Computed values

PBE0 predicts that CsRbZrF6 in P3m1 has a calculated band gap of 10.03 eV.
PBEsol predicts that Cs2KYCl6 in Fm-3m has a V/N of 34.1 Å^3/atom.
MACE-MPA-0 (machine-learned potential) predicts that BTaC2 in R3m (remark: doubtful: it relaxed to a cell whose proportions differ from the given one's by over 8%) has a lowest q = 0 optical phonon frequency ν_opt (minus sign if imaginary) of -90.44 cm-1.
GW (G0W0 from PBE) predicts that YAlO3 in R-3c has a calculated lowest direct bandgap of 7.197 eV.
SevenNet-0 (machine-learned potential) predicts that Cu5HgSbO6 in P-31c has a ΔHf of -0.64 eV per atom.
r²SCAN gives KGeI3 in R3m a V/N of 43.9 Å^3/atom.
PBEsol predicts that IrCoSi2 in P21 has an average Si-site bond length (13 nearest neighbors) of 2.629 Å.
MACE-MPA-0 (machine-learned potential) gives hexagonal InN a shear modulus (VRH average) of 52.08 GPa, a Young's modulus (Voigt–Reuss–Hill average) of 135.4 GPa, a C11 of 189.4 GPa, a C12 of 87.87 GPa, a C13 of 69.50 GPa and a C33 of 183.3 GPa. Experimentally, it has a C12 of 104 GPa (wurtzite, 300 K). Experimentally, InN (P63mc) has a C11 of 225 GPa (film, grazing-incidence inelastic x-ray scattering), a C13 of 108 GPa (film, grazing-incidence inelastic x-ray scattering) and a C33 of 265 GPa (film, grazing-incidence inelastic x-ray scattering).
optB88-vdW predicts that wurtzite HgTe in P63mc (relaxed from Cmc2_1) has an elastic Debye temperature θD of 116.0 K. As measured, HgTe (zinc blende, F-43m) has a Debye temperature of 142 K (from elastic constants).
r²SCAN gives Mg6Sb3As in R-3m an electron effective mass of 0.26 m0.
r²SCAN predicts that cubic CaHfO3 (remark: without LO-TO splitting) has a highest optical phonon frequency at Γ of 636 cm-1.
PBE gives SiGe5N8 in Pm (+2.4% uniaxial strain along [010]) an axial stress under uniaxial loading (tensile positive) of 8.399 GPa.